Computed values

compound  symmetry  functional  mean free-carrier plasma frequency ωpl [eV]  measured
Ag2Te3  R-3m  r²SCAN+rVV10, from the Fermi surface  5.80  -
HoScPd  Pnma  r²SCAN, from the Fermi surface  2.29  -
Te3Se  C2/m  r²SCAN+rVV10, from the Fermi surface  9.01  -
Mg3Cd5SbN  P4mm  r²SCAN, from the Fermi surface  4.31  -
TiNbS4  P63/mmc  r²SCAN+rVV10, from the Fermi surface  0.71  -
V4Mo3  R-3  r²SCAN, from the Fermi surface  5.13  -
KSrSi2O6  Fm-3m  r²SCAN, from the Fermi surface  2.61  -
La₄Al₃  P6/mmm  r²SCAN, from the Fermi surface  3.11  -
Cu₄Zn₃Ga  R3̄m  r²SCAN, from the Fermi surface  8.89  -
NbW3  Immm  r²SCAN, from the Fermi surface  6.76  -
D022-TiGa₃  -  r²SCAN, from the Fermi surface  4.83  -
Ta4WRu  Cmmm  r²SCAN, from the Fermi surface  5.31  -
KBa₃Ta₄O₁₂  Im3̄m  r²SCAN, from the Fermi surface  4.31  -
Sm₆Ni₂₀As₁₃  P6̄  r²SCAN+rVV10, from the Fermi surface  2.01  -
Ba2Nb5O9  P4/mmm  r²SCAN, from the Fermi surface  3.05  -
Sn₃SbAs₂  P3̄m1  r²SCAN+rVV10, from the Fermi surface  7.85  -
TaC (tantalum(IV) carbide)  P6₃/mmc  PBEsol, from the Fermi surface  3.19  TaC (Fm-3m): plasma energy 7.9 eV (fit to optical phase data)
MgZn2-type ScOs₂  -  r²SCAN, from the Fermi surface  4.05  -
GeBrCl₂  P4/mmm  r²SCAN+rVV10, from the Fermi surface  3.57  -
Lu₃Se₂S₂  C2/m  r²SCAN+rVV10, from the Fermi surface  3.53  -
TlSe  I4/mmm  r²SCAN, from the Fermi surface  6.12  -
Hf5Te4  I4/m  r²SCAN, from the Fermi surface  2.69  -
RbHf2Zr4As3Te6  C2/m  r²SCAN, from the Fermi surface  3.03  -
ZnInN2  I-42d  r²SCAN+rVV10, from the Fermi surface  4.29  -
Ag₃Au₂In  R32  r²SCAN, from the Fermi surface  7.53  -
Bi₂As  Imma  r²SCAN+rVV10, from the Fermi surface  3.25  -
LiY4Mg3  Pmmm  r²SCAN+rVV10, from the Fermi surface  3.11  -
Zr5NCl3  P-3m1  r²SCAN, from the Fermi surface  1.65  -
Os₄AlSi₃  P4/mmm  r²SCAN, from the Fermi surface  5.98  -
LaMgSb₂  Pbcm  r²SCAN, from the Fermi surface  3.34  -
Ti₃PdN  Pm3̄m  r²SCAN, from the Fermi surface  3.44  -
InGa3Al3  I4mm  r²SCAN, from the Fermi surface  9.60  -